With r2SCAN+D3(BJ)-ATM, we obtain for Sr$_{3}$CaRh$_{4}$Sn$_{4}$ intermetallic (I4mm, tetragonal) a DOS within ~0.4 eV of E$_{F}$ of 0.667 states/eV per atom and a SrRhSn–CaRhSn mixing energy (P4/nmm endmembers as reference) of 3.469 meV per atom.
Calculations on MnVCo6Al4 (I4/mmm) with TASK (remark: doubtful) yield a DOS within ~0.4 eV of E$_{F}$ of 0.397 states/eV per atom, a spin polarisation near the Fermi level of 38.39 % and a largest atomic spin magnetic moment of 3.579 μB.
Calculations on WPt$_{5}$ intermetallic (P4/mmm, tetragonal) with DFT-r2SCAN yield a DOS within ~0.4 eV of E$_{F}$ of 1.074 states/eV per atom and a maximum phonon frequency at Γ (simulation cell) of 187.9 cm⁻¹.
Calculations on Fe$_{8}$Co$_{2}$SnSi (iron cobalt tin silicide) (I4/mmm, tetragonal) with r2SCAN+rVV10 yield a DOS within ~0.4 eV of E$_{F}$ of 0.601 states/eV per atom, a spin polarisation near the Fermi level of -46.14 % and a largest atomic spin magnetic moment of 2.979 μB.
With DFT (LDA), we obtain for ScPdSi (scandium palladium silicide) (P$\bar{6}$m2, hexagonal) a DOS within ~0.4 eV of E$_{F}$ of 0.426 states/eV per atom.
With DFT-HSE06, we obtain for indium antimonide-IV (Cmcm, orthorhombic) (-1.2% uniaxial strain along [001]) a DOS within ~0.4 eV of E$_{F}$ of 0.297 states/eV per atom.
Calculations on Ti6Nb4CoPd (I4/mmm) (+1% biaxial strain in the (110) plane) with DFT-PBEsol yield a DOS within ~0.4 eV of E$_{F}$ of 1.263 states/eV per atom, a total energy per atom referenced to zero strain of 0.944 meV per atom and an average of the two in-plane principal stresses (tension taken as positive) of 1.103 GPa.
With OFR2, we obtain for In$_{2}$AlGaN$_{3}$As (Cm, monoclinic) a DOS within ~0.4 eV of E$_{F}$ of 0.128 states/eV per atom.
With DFT-r2SCAN, we obtain for MgScCu$_{3}$Ag intermetallic (R3m, rhombohedral) a DOS within ~0.4 eV of E$_{F}$ of 0.490 states/eV per atom, a maximum phonon frequency at Γ (simulation cell) of 287.5 cm⁻¹ and a MgScCu$_{4}$–MgScAg$_{4}$ mixing energy (F$\bar{4}$3m endmembers as reference) of 32.34 meV per atom.
With HISS, we obtain for aluminum monotelluride (AlTe) (C2/m, monoclinic) a DOS within ~0.4 eV of E$_{F}$ of 0.366 states/eV per atom.
Calculations on Sr2Au2ZnSi5 (Amm2) with vdW-DF yield a DOS within ~0.4 eV of E$_{F}$ of 0.350 states/eV per atom.
With DFT (LDA), we obtain for Zr2Ta2SiGe (Imma) (+1% biaxial strain in the (001) plane) a DOS within ~0.4 eV of E$_{F}$ of 0.457 states/eV per atom.
With r2SCAN+SOC, we obtain for Au$_{3}$Ag intermetallic (Cmmm, orthorhombic) a DOS within ~0.4 eV of E$_{F}$ of 0.291 states/eV per atom.
With DFT-r2SCAN, we obtain for TaNbPt$_{2}$Pd$_{8}$ intermetallic (C2/m, monoclinic) a DOS within ~0.4 eV of E$_{F}$ of 0.602 states/eV per atom, a maximum phonon frequency at Γ (simulation cell) of 213.2 cm⁻¹ and a NbPtPd$_{4}$–TaPtPd$_{4}$ mixing energy (Cmmm endmembers as reference) of 0.064 meV per atom.
Calculations on 1T-VS2 (P-3m1) with DFT (LDA) yield a DOS within ~0.4 eV of E$_{F}$ of 0.704 states/eV per atom, a largest atomic spin magnetic moment of 0.001 μB and a spin polarisation near the Fermi level of 5.77 %.
Calculations on Co2AgAl2 (C2/m) with HSEsol yield a DOS within ~0.4 eV of E$_{F}$ of 0.215 states/eV per atom, a spin polarisation near the Fermi level of 12.06 % and a largest atomic spin magnetic moment of 1.925 μB.
With DFT-PBEsol, we obtain for ZnTa3B8 (P6/mmm) a DOS within ~0.4 eV of E$_{F}$ of 0.237 states/eV per atom.
Calculations on Sr$_{3}$YSi$_{4}$ (strontium yttrium silicide) (Cm, monoclinic) with DFT-PBEsol yield a DOS within ~0.4 eV of E$_{F}$ of 0.541 states/eV per atom and an YSi–SrSi mixing energy (Cmcm endmembers as reference) of 67.97 meV per atom.
With DFT-r2SCAN, we obtain for Sr6Ir3Zn2Cd (Cm) a DOS within ~0.4 eV of E$_{F}$ of 0.572 states/eV per atom, a Voigt–Reuss–Hill shear modulus of 9.40 GPa, a Young's modulus E in the Hill approximation of 25.13 GPa, a maximum phonon frequency at Γ (simulation cell) of 210.7 cm⁻¹, a ν$_{VRH}$ of 0.337 and a longitudinal sound velocity v$_{l}$ (polycrystalline) of 2.633 km s⁻¹.
With vdW-DF2, we obtain for Hf$_{5}$InPt$_{4}$ intermetallic (C2/m, monoclinic) a DOS within ~0.4 eV of E$_{F}$ of 0.785 states/eV per atom.
Calculations on CsTaF$_{3}$ (cesium tantalum fluoride) (Pm$\bar{3}$m, cubic) with PBEsol+SOC (remark: doubtful: a missing or small moment may come from starting with too little spin, or none) yield a DOS within ~0.4 eV of E$_{F}$ of 0.860 states/eV per atom.
Calculations on CaY2Zn2Au (I4mm) with DFT-r2SCAN yield a DOS within ~0.4 eV of E$_{F}$ of 0.623 states/eV per atom.
With HISS, we obtain for V2CrW3Pt6 (C2/m) (remark: not the ground state) a DOS within ~0.4 eV of E$_{F}$ of 0.363 states/eV per atom, a spin polarisation near the Fermi level of -3.63 % and a largest atomic spin magnetic moment of 3.560 μB.
Calculations on Ge2Si3C2 (R3m) (at 6 GPa) with SCAN+rVV10 yield a DOS within ~0.4 eV of E$_{F}$ of 0.141 states/eV per atom.
With GAM, we obtain for CrFe2ScN (P4/mmm) a DOS within ~0.4 eV of E$_{F}$ of 0.924 states/eV per atom, a spin polarisation near the Fermi level of 3.48 % and a largest atomic spin magnetic moment of 2.524 μB.
With DFT-HSE06, we obtain for BaSr$_{2}$Zn intermetallic (I4/mmm, tetragonal) a DOS within ~0.4 eV of E$_{F}$ of 0.877 states/eV per atom, a Voigt–Reuss–Hill shear modulus of 10.41 GPa, a Young's modulus E in the Hill approximation of 25.19 GPa, a maximum phonon frequency at Γ (simulation cell) of 104.6 cm⁻¹, a Sr$_{3}$Zn–Ba$_{3}$Zn mixing energy (P4/mmm endmembers as reference) of -12.33 meV per atom and a ν$_{VRH}$ of 0.209.
With DFT (LDA), we obtain for L12 TiNi$_{3}$ (Pm$\bar{3}$m, cubic) a DOS within ~0.4 eV of E$_{F}$ of 0.905 states/eV per atom.
With DFT-PBEsol, we obtain for BaSrPd$_{2}$Si$_{2}$Ge$_{4}$ (Amm2, orthorhombic) a DOS within ~0.4 eV of E$_{F}$ of 0.345 states/eV per atom, a Voigt–Reuss–Hill shear modulus of 42.06 GPa, a Young's modulus E in the Hill approximation of 108.5 GPa, a maximum phonon frequency at Γ (simulation cell) of 309.3 cm⁻¹, a BaPdSiGe$_{2}$–SrPdSiGe$_{2}$ mixing energy (I4mm endmembers as reference) of 1.518 meV per atom and a ν$_{VRH}$ of 0.290.
Calculations on eta-manganese(II) nitride with AM05 yield a DOS within ~0.4 eV of E$_{F}$ of 0.519 states/eV per atom and a largest atomic spin magnetic moment of 3.137 μB. Experiment gives it an ordered moment of 3.4 μB (for Mn, 11 K, neutron powder diffraction).
With N12, we obtain for NbSnSe2 (P-6m2) a DOS within ~0.4 eV of E$_{F}$ of 0.432 states/eV per atom.
With optB86b-vdW, we obtain for Sc$_{3}$Rh$_{3}$FeCo$_{2}$Cd$_{3}$ (Imm2, orthorhombic) a DOS within ~0.4 eV of E$_{F}$ of 0.876 states/eV per atom, a spin polarisation near the Fermi level of -43.44 % and a largest atomic spin magnetic moment of 2.416 μB.
With SCAN, we obtain for LaNb2Ir2 (Fmmm) a DOS within ~0.4 eV of E$_{F}$ of 0.619 states/eV per atom.